| Crystal | Symmetry | Case | Functional | Remark | Result | experiment |
|---|---|---|---|---|---|---|
| Bi$_{8}$Ge$_{3}$O$_{18}$ | Cc | - | HSE06 hybrid DFT | - | calculated band gap 3.0 eV | - |
| ordered Mg$_{0.25}$Zn$_{0.75}$O | Pmn2$_{1}$ | (010) facet, slab: large | the study of adsorption in HSE06 (starting from r²SCAN's structures) | at this coverage | H adsorption energy (HSE06) 0.32 eV | - |
| LuY$_{4}$Co$_{4}$Al$_{3}$ | Pmc2$_{1}$ | neutral vacancy on the Y sublattice, Y-rich regime | r2SCAN meta-GGA | - | formation energy E$_{f}$ 0.8 eV | - |
| CoVO4 | Pnma | - | r²SCAN+U | - | E$_{form}$ -1.8 eV per atom | - |
| Sc$_{2}$Te$_{2}$Se | Imm2 | - | r²SCAN+rVV10 | - | ρ 5.00 g/cm³; formation energy ΔE$_{cp}$ relative to the most competing phases 62 meV/atom; cohesive energy E$_{c}$ 4.79 eV per atom | - |
| Ba$_{6}$BiSc(BO$_{3}$)$_{6}$ | R-3 | - | r²SCAN+rVV10 | - | calculated band gap 4.4 eV | - |
| SrSmInSeS$_{3}$ | Pnma | - | r²SCAN+rVV10 | - | shear modulus μ 31 GPa; tensile modulus 80 GPa | - |
| NdSc7Hf8N16 | R-3m | - | r2SCAN meta-GGA | - | shear modulus μ 176 GPa; tensile modulus 422 GPa | - |
| LiCuZnTe$_{2}$ | P-4m2 | - | HSE06 hybrid DFT | - | atomic volume 24 Å3/atom | - |
| WB$_{2}$ (tungsten diboride) | R-3m | non-spin-polarized | r2SCAN meta-GGA | - | atomic volume 9 Å3/atom | WB2 (P6/mmm): volume 8.03 Å³/atom (diffraction) |
| InGaAs2 | Pca21 | - | r²SCAN+rVV10 | - | compression modulus 67 GPa | - |
| Mg$_{2}$Pd$_{9}$Be$_{7}$ | Cmmm | - | r2SCAN meta-GGA | - | magnetic moment 0.0 μB/atom | - |
| RbBaTaO4 | P4/nmm | - | r²SCAN+rVV10 | - | magnetic moment 0.0 μB/atom | - |
| ScPd$_{2}$Al | I4/mmm | - | r2SCAN meta-GGA | - | shear modulus μ 48 GPa; tensile modulus 129 GPa | - |
| Pd$_{7}$Te$_{2}$ | R-3 | (01-12) facet | r2SCAN meta-GGA | - | non-dissociative CH$_{4}$ adsorption energy with the r2SCAN functional -0.20 eV | - |
| K5Mn2O8(O2)2 | P-1 | - | r2SCAN meta-GGA | - | magnetic moment 0.0 μB/atom | - |
| ZrFeAl | Imma | - | r2SCAN meta-GGA | - | calculated band gap 0.0 eV | - |
| NaNi$_{2}$AlO$_{6}$ | C2/m | - | r2SCAN meta-GGA | - | atomic volume 11 Å3/atom | - |
| cubic SrMoO3 | Pm-3m | (110) surface | r2SCAN meta-GGA | - | electron work function 3.7 eV | - |
| ordered RhIn$_{0.5}$Al$_{0.5}$ | Fm-3m | (110) facet | RPBE | - | RPBE adsorption energy of O 0.24 eV; ΔE$_{ads}$(CO) at the RPBE level -1.54 eV; RPBE adsorption energy of O relative to that of CO 1.78 eV | - |
| Tm$_{3}$CuGeS$_{7}$ | P6$_{3}$ | - | derived from HSE06, and from the study of doping limits (r²SCAN, against HSE06's band edges) | - | width of the Fermi-level window between the doping limits 1.07 eV | - |
| Ba$_{3}$MnO$_{5}$ | I4/mcm | (101) facet | r2SCAN meta-GGA | on (101), with the saddle 0.05 eV below the gas | energy barrier for dissociating gaseous H$_{2}$ on the surface (r²SCAN) 0 eV | - |
| MgMoB4 | Pbam | - | r2SCAN meta-GGA | +0.11 eV on another face | E$_{ads}$(H) − E$_{ads}$(N) (r2SCAN) 0.83 eV | - |
| 2H-WSeS | P63mc | - | HSE06 hybrid DFT | - | calculated band gap 1.5 eV | WSeS (P3m1): optical gap 1.84 eV (film, 1 layer, photoluminescence band centre) |
| Ag$_{3}$V$_{4}$S$_{8}$ | Cm | - | r2SCAN meta-GGA | - | compression modulus 72 GPa | - |
| Ni$_{2}$CuZn$_{2}$Ga | P4/mmm | (001) facet, non-spin-polarized | r2SCAN meta-GGA | - | surface energy 1.5 J m-2 | - |
| Na$_{2}$ScInS$_{4}$ | R-3m | - | r²SCAN+rVV10 | - | E$_{form}$ -1.6 eV per atom | - |
| Ta$_{5}$C$_{3}$N$_{3}$ | Cmcm | (001) facet | r2SCAN meta-GGA | - | electron work function 3.8 eV | - |
| MoTeSe | R3m | - | HSE06 hybrid DFT | - | calculated direct gap E$_{g}$^dir 1.73 eV | - |
| LiMoO2 | P-1 | - | r2SCAN meta-GGA | - | E$_{form}$ -2.1 eV per atom | - |
| Ca(BF$_{4}$)$_{2}$ (calcium tetrafluoroborate) | I-4m2 | - | r2SCAN meta-GGA | - | E$_{form}$ -3.4 eV per atom | - |
| Zr$_{2}$AlSi$_{3}$ | Amm2 | (102) facet | the study of adsorption in HSE06+D4 (starting from r²SCAN's structures) | - | H* adsorption energy ΔE$_{ads}$ (hybrid DFT, HSE06+D4) -1.13 eV | - |